First-principles data

formula; symmetry; theory; result; experimental value
sodium magnesium plutonium chloride NaMgPuCl6; P-31c; r2SCAN+U; saturation magnetization 0.24 T; -
Nb2CS MAX phase; P63/mmc; r²SCAN; "spectral extent of optical hyperbolicity 0.00 eV; mean imaginary part of the interband dielectric function from 800 to 2500 nm 47"; -
lanthanum tungsten nitride La2W2N5; P4/mmm; r²SCAN; "free-carrier plasma energy without interband screening 3.92 eV; lowest of the three principal unscreened plasma energies 3.12 eV; lowest plasmon frequency 13.67 eV; αs (opaque sample) 56 %; T_vis of a 10 nm film 38 %; spectral extent of optical hyperbolicity 0.00 eV"; -
SrZrO3 (strontium zirconate); R-3; r²SCAN; K 120 GPa; SrZrO3 (Pnma): bulk modulus 157 GPa (powder, quoted from McKnight et al. and Knight and Bull)